Calculated properties

## Li₂MgZnN₂ (R3m, #160), +1.5% shear, axes [11-20] and [1-100]
GGA-PBEsol results
minimum optical phonon frequency ω_min at the Γ point (imaginary modes negative): 197.5 1/cm
average electronic part of the relative permittivity: 5.942
zero-frequency electronic refractive index (directional average): 2.438

## L12 Au₃Cu, -2% (110) biaxial strain
mBEEF results
calculated energy band gap: 0.00 eV
lab value: unstrained Au3Cu (ordered L1_2, Pm-3m): band gap 0 eV (metallic, no gap)

## Ir₂PdGa₃ (P4/mmm, #123), +3% shear, axes [100] and [001]
MACE-MPA-0 (machine-learned potential) results
remark: without LO-TO splitting
highest-frequency Γ mode without LO–TO splitting: 210 1/cm

## Ge3Se2Te (P21/m)
MACE-MPA-0 (machine-learned potential) results
remark: doubtful: the cell's symmetry or starting geometry may have kept it from a lower structure
mean atomic volume: 24.4 Å³/atom

## BeGeAs₂ (I-42d, #122)
r²SCAN results
ΔEf: -0.25 eV/atom

## NaInSe₂ (P-3m1, #164)
PET-OMat-S (machine-learned potential) results
mean atomic volume: 25.1 Å³/atom
lab value: NaInSe2 (R-3m): volume 23.79 Å³/atom (diffraction)

## PtFe₂Ni (R-3m, #166)
HSE results
ΔEf: -0.17 eV/atom

## PbGe₂ (Cm, #8)
GGA-PBEsol results
D(E) averaged from about 0.4 eV below to about 0.4 eV above EF: 0.137 states/eV per atom

## Zn2SnGeN4 (Pc)
GGA-PBEsol results
bulk elastic modulus: 162 GPa

## ordered In₀.₅Al₀.₅S (C2/c, #15)
DD-RSH-CAM results
calculated energy band gap: 1.23 eV

## HfRuIrAl (F-43m, #216), uniaxially strained by -1% along [111]
LDA results
mean atomic volume: 14.7 Å³/atom

## ZrTiCo₆Al₄ (I4/mmm, #139)
PBEsol+SOC results
calculated energy band gap: 0.00 eV

## BaTiS3 (Cmmm)
r²SCAN+SOC results
remark: doubtful: the gap is so narrow that the bands may be crossed or inverted
calculated lowest direct bandgap: 0.203 eV
lab value: BaTiS3 (quasi-1D hexagonal, P63cm): band gap 0.28 eV (optical absorption)

## In₄P₂AsSb (P3m1, #156)
r²SCAN results
mean atomic volume: 28.7 Å³/atom

## Zr₄V₄SiGe₃ (I4mm, #107)
GGA-PBEsol results
calculated energy band gap: 0.00 eV

## zinc silicate-III, -1% (010) biaxial strain
r²SCAN results
ε(0): 6.5
lab value: unstrained Zn2SiO4 (R-3): static permittivity 6.6 (polycrystal, millimetre-wave dielectric measurement)